Crystal & Space group & System & Theory & Remark & Result & experiment \\
\hline
RhSb & Pnma & - & DFT-PBEsol & - & volume per atom 18 Å³ per atom & volume 18.26 Å³/atom (diffraction) \\
Ti₃In₂Sc₂N₄ & R3̄m & - & DFT-r2SCAN & - & E_form -1.5 eV/atom & - \\
SnBr₄ & P2₁/c & - & r2SCAN+rVV10 & - & net spin moment 0.0 μB per atom & - \\
Rb₂SiF₆ & P3̄m1 & - & DFT-r2SCAN & - & density 3.87 g cm⁻³; formation energy with respect to competing phases 7 meV atom⁻¹; atomization energy per atom 4.68 eV/atom & Rb2SiF6 (Fm-3m): density 3.332 g/cm³ (293 K) \\
ThSi₂N₂ & P3̄m1 & - & DFT-r2SCAN & - & net spin moment 0.0 μB per atom & - \\
cristobalite-type BPO₄ & - & - & r2SCAN, with polar phonons by Feynman's polaron & - & Fröhlich polaron mass for electrons 0.741 mₑ & - \\
rhombohedral NaN₃ & - & (011̄2) slab & r2SCAN+rVV10 & - & valence band maximum below the vacuum level 5.5 eV & - \\
Ru₈Th₃Y₅ & Pm3̄m & - & r2SCAN+rVV10 & - & density 9.98 g cm⁻³; formation energy with respect to competing phases -18 meV atom⁻¹; atomization energy per atom 6.31 eV/atom; total DOS at the Fermi energy 0.44 per eV per atom & - \\
rocksalt RbF & Fm3̄m & - & DFT-r2SCAN & - & density 3.88 g cm⁻³; formation energy with respect to competing phases -527 meV atom⁻¹; atomization energy per atom 3.68 eV/atom & density 3.844 g/cm³ (NaCl structure, 298 K, X-ray density, X-ray diffraction), cohesive energy 169.8 kcal/mol \\
Cs3Rb4GdO5 & P1 & interstitial O & DFT-r2SCAN & - & binding energy of a single interstitial O atom 1.02 eV; relaxation volume of one O interstitial 15.9 Å^3; Δμ_tot of the cell upon incorporation of a single O atom 0.00 μ_B & - \\
W₂InRbO₈ & P3̄m1 & - & DFT-r2SCAN & - & density 5.10 g cm⁻³; formation energy with respect to competing phases 18 meV atom⁻¹; atomization energy per atom 5.73 eV/atom & - \\
silicon grown at 400 °C under a hydrogen partial pressure of 10^−3.5 bar with aluminum and antimony concentrations of 10^16 and 10^18.6 cm⁻³ respectively & - & - & VASP (PBEsol with hybrid band edges) & - & log₁₀ of the valence-band hole concentration in cm⁻³ 2.598; acceptor depth 0.0327 eV; log₁₀(solubility/cm⁻³) 13.93; chemical-potential supersaturation 0.517 eV & - \\
Cu₂BaSeS & I4mm & - & the study of doping limits (r2SCAN+rVV10, against HSE06's band edges) & - & p-type Fermi level limit above Ev -0.65 eV; EC − EF at the n-type doping limit 0.86 eV & - \\
Pt5AuSn2 & I4mm & (103) surface & DFT-r2SCAN & - & surface energy 1.0 J/m² & - \\
ZrTeO₄ & P2₁/c & (100) slab & r2SCAN+rVV10 & - & surface energy 0.2 J/m² & - \\
orthorhombic KCdF3 & Pnma & - & r2SCAN+rVV10 & - & E_form -2.7 eV/atom & - \\
Na₂SeO₄ & Fddd & - & DFT-r2SCAN & - & high-frequency dielectric constant ε∞ (r2SCAN) 2.39 & - \\
Al₃Cu₂ & P3̄m1 & (011̄1) slab & DFT-r2SCAN & - & surface energy 1.2 J/m² & - \\
InPtLa & P6̄2m & (112̄1) slab & RPBE & - & OH adsorption energy (RPBE) -1.41 eV & - \\
Ni(bipyridine)[Pt(CN)4] & - & - & our DFT code (PBE-D4) & - & host–guest binding energy for SO₂ 68.5 kJ mol⁻¹; host–guest binding energy for N₂O 28.8 kJ mol⁻¹; density 1.41 g cm⁻³; pore limiting diameter 3.9 angstrom & - \\
Cd₃MgCl₈ & P3̄m1 & - & r2SCAN+rVV10 & - & net spin moment 0.0 μB per atom & - \\
ZrPS & Immm & (011) surface & DFT-PBE & - & surface energy 0.6 J/m² & - \\
Se center in Al₂₆Ga₂₂N₄₈ & - & - & HSE (32% exact exchange) & - & E − E(unstrained binaries) 11 meV per cation & - \\
MoTeO₆ & R3̄ & gap: HSE06, wavelength: 589, thickness: 500 & r2SCAN+U with independent particles and HSE06's gap, where absorption reaches 1 per μm & by direct transitions alone, 0.51 eV above the indirect gap & optical absorption edge taken at α = 1 μm⁻¹ 3.39 eV & - \\